{"compound": "SiS2", "space_group": "Pa-3, No. 205", "measured": "SiS2 (Ibam): formation enthalpy -250 kJ/mol (298 K, thermochemical tables)", "method": "PET-MAD-S 1.6 (machine-learned potential)", "remark": "doubtful: it includes the strain energy of another functional's geometry", "E_form [eV per atom]": -0.22}